When La2Bi2Ti3O12 (space group Aea2) is calculated with DFT (r2SCAN), the volume is 13 Å³/atom.

We ran DFT (r2SCAN) on monoclinic ZrO2 (space group P21/c) and found that its volume is 12 Å³/atom. As measured, it has a volume of 11.88 Å³/atom (diffraction).

When Nb5Al (space group Cmmm) is calculated with DFT (r2SCAN), the volume is 18 Å³/atom.

When Hg8Cd7ReTe8S8 (space group P1) is calculated with DFT (r2SCAN), the volume is 30 Å³/atom.